Calculated properties

## scandium indium gallium oxide Sc2InGaO6 (R3), Zn at the Ga position, sublattice concentration 1/4
r²SCAN results
theoretical largest eigenvalue gap in the neighborhood of the Fermi level: 3.645 eV
theoretical electronic gap between occupied and empty levels: 0.000 eV

## Tl2CdGeTe4 (I-42m), Pb at the Tl position, 12.5% Pb doping
PBE results
theoretical largest eigenvalue gap in the neighborhood of the Fermi level: 0.481 eV
theoretical electronic gap between occupied and empty levels: 0.000 eV

## 2H-AlP
LDA results
theoretical largest eigenvalue gap in the neighborhood of the Fermi level: 1.787 eV
theoretical electronic gap between occupied and empty levels: 1.787 eV
experiment: AlP (phase not stated): band gap = 2.5 eV (at 0 or 4 K)

## ordered AlP0.5As0.5 (P3m1), neutral Al-site vacancy (site 5 of 6), periodic cell with 48 atoms
PBEsol results
remark: doubtful: the moment doesn't fit the electron count, so bands are partly filled on this k-mesh
theoretical largest eigenvalue gap in the neighborhood of the Fermi level: 1.125 eV
theoretical electronic gap between occupied and empty levels: 0.000 eV

## SnSi5C6 (P3m1), Sb substituting for Si (site 2 of 5), 1 in 20
optB88-vdW results
theoretical largest eigenvalue gap in the neighborhood of the Fermi level: 0.870 eV
theoretical electronic gap between occupied and empty levels: 0.000 eV

## In8TeSSe6 (P3m1)
PBEsol0 results
theoretical largest eigenvalue gap in the neighborhood of the Fermi level: 1.565 eV
theoretical electronic gap between occupied and empty levels: 1.565 eV

## Al2Te3 (R3)
PBE+D3 results
theoretical largest eigenvalue gap in the neighborhood of the Fermi level: 0.688 eV
theoretical electronic gap between occupied and empty levels: 0.688 eV
experiment: Al2Te3 (phase not stated): band gap = 2.5 eV

## WMoS3Te (P3m1)
HSE06@PBE results
theoretical largest eigenvalue gap in the neighborhood of the Fermi level: 0.991 eV
theoretical electronic gap between occupied and empty levels: 0.991 eV

## BN (P-6m2), neutral native N interstitial, periodic cell with 36 atoms
r2SCANh results
theoretical largest eigenvalue gap in the neighborhood of the Fermi level: 4.824 eV
theoretical electronic gap between occupied and empty levels: 0.000 eV
total magnetization of the cell: 1 μB
largest on-site spin moment: 0.156 μB
experiment: undoped BN (P-6m2): optical gap = 6.04 eV (deep-UV cryogenic micro-photoluminescence of the exciton)

## KNO3 (R3m), Ba at the K position, sublattice concentration 1/7
PBE+D3 results
theoretical largest eigenvalue gap in the neighborhood of the Fermi level: 2.924 eV
theoretical electronic gap between occupied and empty levels: 0.000 eV

## ordered Ge1.5Si1.5N4 (R3), C at the N position (next to 3 Si), sublattice concentration 1/16
r²SCAN results
theoretical largest eigenvalue gap in the neighborhood of the Fermi level: 1.641 eV
theoretical electronic gap between occupied and empty levels: 1.641 eV

## C (Fd-3m), N substituting for C, 3.12% N
LDA results
theoretical largest eigenvalue gap in the neighborhood of the Fermi level: 3.721 eV
theoretical electronic gap between occupied and empty levels: 0.000 eV
experiment: undoped C (diamond, Fd-3m): band gap = 5.48 eV (298 K)

## AlBN2 (P3m1), (0001) biaxial strain, ε∥ = -1%
PBE0@PBE results
theoretical largest eigenvalue gap in the neighborhood of the Fermi level: 6.040 eV
theoretical electronic gap between occupied and empty levels: 6.040 eV

## MoSeTe (P-6m2), P at the Te position, sublattice concentration 1/8
PBE+D3(BJ) results
theoretical largest eigenvalue gap in the neighborhood of the Fermi level: 0.302 eV
theoretical electronic gap between occupied and empty levels: 0.000 eV

## magnesium zinc oxide Mg2ZnO3 (P-3m1), Al at the Zn position, 25% Al doping
LDA (VWN) results
theoretical largest eigenvalue gap in the neighborhood of the Fermi level: 0.424 eV
theoretical electronic gap between occupied and empty levels: 0.000 eV

## Ga3P2As (Cm)
HSE06 results
theoretical largest eigenvalue gap in the neighborhood of the Fermi level: 2.138 eV
theoretical electronic gap between occupied and empty levels: 2.138 eV